First-principles data

monoclinic Na2CoNiO3 (C2/c) / DFT (r2SCAN) / largest spin moment on one atom: 2.530 μB
orthorhombic Sr2Pb2O3S (Fmm2) / DFT-LDA / hole mass (harmonic mean over directions): 0.296 m_e
rhombohedral Y2Sc2Al3N7 (R-3m) / PET-MAD-S 1.6 (machine-learned potential) (remark: without LO-TO splitting) / top optical phonon: 723 cm-1
orthorhombic MgAgP (Pnma) / MACE-MPA-0 (machine-learned potential) / volume: 17.7 Å³/atom
rhombohedral BiAsSe2Te (R3m) / PET-OMAD-S+D3(BJ) (machine-learned potential) / bulk modulus: 52 GPa
CsMnI3 (P63/mmc), -1.2% biaxial strain in the (0001) plane / PBE+U / largest spin moment on one atom: 4.573 μB; vs lab value: unstrained CsMnI3 (P63/mmc): ordered moment 3.7 μB (powder, for Mn, neutron diffraction)
monoclinic ordered W0.25Mo0.75S0.25Te1.75 (Pm) / optB88-vdW / density of states within about 0.4 eV of the Fermi level: 0.337 states/eV per atom
trigonal ordered Sn0.5Si1.5GeC (P3m1) / GFN1-xTB (tight binding) / volume: 17.5 Å³/atom
rhombohedral NiAg (R-3m) / DFT-LDA / volume: 13.1 Å³/atom
tetragonal ZrOS (P4/nmm), -1.2% biaxial strain in the (110) plane / DFT-LDA / mean electron mass: 0.41 m_e
tetragonal Na2PbNP (P4/mmm) / RPBE+D3 / density of states within about 0.2 eV of the Fermi level: 1.043 states/eV per atom
trigonal PbSi3C2Ge2 (P3m1) / GFN1-xTB (tight binding) / density of states within about 0.2 eV of the Fermi level: 0.207 states/eV per atom